Simulation summary

Q: What does HSE06+BSE give for cubic beryllium monoxide [Pm-3n] (15 GPa)?
A: The binding energy Eb of the lowest-energy direct exciton is 0.736 eV, the photon energy of the first optically allowed exciton resonance is 6.565 eV and the refractive index n at 589 nm with electron-hole interaction is 1.658.
Measurements on BeO (hexagonal, P63mc) at ambient pressure find a refractive index of 1.72 (at 589 nm). Measurements on BeO (wurtzite, P63mc) at ambient pressure find an exciton binding energy of 175 meV.

Q: What does DFT (LDA) give for KGaSnS4 [I-4] (+1.5% biaxial strain in the (001) plane)?
A: The elastic strain energy is 1.592 meV atom⁻¹ and the average in-plane normal stress (+ tensile, − compressive) is 0.651 GPa.

Task: estimate the DFT-PBEsol result for tetragonal TiTa2Ir [P42/mmc].
Answer: intrinsic resistivity at 300 K 24.8 μΩ-cm

Q: What does mBJ give for orthorhombic SrPtO3 [Cmcm] (remark: doubtful)?
A: The electron effective mass is 1.23 m_0.

Task: estimate the DFT-HSE06 result for monoclinic HgZnCdSe3 [Cc] (-1% [010] uniaxial strain).
Answer: V/N 26.9 Å3/atom

Task: estimate the DFT-r2SCAN result for monoclinic scandium orthoaluminate [P21/m].
Answer: K0 161 GPa
Experiment gives ScAlO3 (orthorhombic perovskite, Pnma) a bulk modulus of 232 GPa (298 K).

Task: estimate the r2SCAN+SOC result for trigonal WTiSi2C4 [P3m1] (remark: doubtful: the average over energy may be far from the value at the Fermi level itself, and can even change the other way).
Answer: density of states within about 0.2 eV of the Fermi energy 0.286 states/eV per atom

Task: estimate the DFT-PBEsol result for tetragonal AgCu2Al [P4/mmm].
Answer: V/N 13.5 Å3/atom

Q: What does r2SCAN+SOC give for monoclinic Tl2BaSn2Te4 [C2/m]?
A: The V/N is 37.0 Å3/atom.

Task: estimate the DFT-HSE06 result for cubic PdMn7 [Fm-3m] (-3% equibiaxial strain in (001)) (remark: doubtful: the cells may be in different spin or electronic states, so their differences needn't come from the stated change).
Answer: net spin moment 1.18 μB per atom

Q: What does HISS give for monoclinic FeC2N2S2 [C2/m] (+1.5% [100] uniaxial strain) (remark: not the ground state)?
A: The calculated energy gap is 3.64 eV.
As measured, unstrained FeC2N2S2 (C2/m) has a band gap of 3.2 eV (powder, diffuse reflectance).

Task: estimate the SevenNet-l3i5 (machine-learned potential) result for tetragonal SnPtO4 [I41md].
Answer: enthalpy of formation -1.03 eV/atom

Task: estimate the DFT-PBEsol result for rhombohedral Pb4SnS4Se [R-3m] ((0001) biaxial strain, ε∥ = +2%, ε⊥ = 0) (remark: without LO-TO splitting).
Answer: highest-frequency Γ mode without LO–TO splitting 217 cm-1

Q: What does LAK give for cubic HfRu4Pt [F-43m] (fixed HfCo4Pt cell)?
A: The density of states within about 0.2 eV of the Fermi energy is 1.113 states/eV per atom.

Q: What does DFT (LDA) give for tetragonal PdCu4 [I4/m] (+2.25% [001] uniaxial strain)?
A: The V/N is 11.7 Å3/atom.
Experimentally, unstrained PdCu4 (P42/m) has a volume of 12.44 Å³/atom (diffraction).

Q: What does DFT-r2SCAN give for orthorhombic ordered PbSe1.5S0.5 [Fmm2]?
A: The enthalpy of formation is -0.41 eV/atom.

Task: estimate the PET-OMAD-S+D3(BJ) (machine-learned potential) result for Cu2InAlSeS3 [P1].
Answer: K0 83 GPa

Task: estimate the DFT-PBEsol result for Ca2MgSnN [P4/mmm].
Answer: V/N 20.6 Å3/atom

Q: What does DFT-HSE06 give for tetragonal MgZn2S2Se [I-4m2] (shear strain of +1.5% between the [110] and [001] directions)?
A: The calculated Eg (direct) is 3.151 eV.

Q: What does SOGGA give for rhombohedral AgNS3 [R3m]?
A: The V/N is 17.9 Å3/atom.

Q: What does MACE-MPA-0 (machine-learned potential) give for tetragonal Rh8PdPt [P4/m]?
A: The C44 is 159.2 GPa, the VRH Poisson's ratio is 0.294, the vL (polycrystal) is 5.733 km s⁻¹, the polycrystalline transverse sound velocity is 3.098 km s⁻¹ and the Debye characteristic temperature from elastic data is 423.3 K.

Task: estimate the WC result for Heusler MnCo2Si [Fm-3m] (+4.5% biaxial strain in the (110) plane).
Answer: density of states within about 0.2 eV of the Fermi energy 0.332 states/eV per atom, mean magnitude of the group velocity on the Fermi surface 4.803 10⁵ m/s, near-EF spin polarization 97.02 % and maximum spin magnetic moment on a single atom 2.946 μ_B
Experiment gives unstrained MnCo2Si (L21, Fm-3m) an ordered moment of 3.6 μB (for Mn).

Task: estimate the PET-OMAD-S (machine-learned potential) result for cubic PtAuAl2 [Fm-3m].
Answer: wavenumber of the lowest-lying optical phonon at the Brillouin zone centre (negative if imaginary) 65.95 cm-1

Q: What does MACE-MPA-0 (machine-learned potential) give for MnNiSi4 [P4/mmm]?
A: The C44 is 86.54 GPa, the VRH Poisson's ratio is 0.291, the vL (polycrystal) is 7.430 km s⁻¹, the polycrystalline transverse sound velocity is 4.033 km s⁻¹ and the Debye characteristic temperature from elastic data is 569.5 K.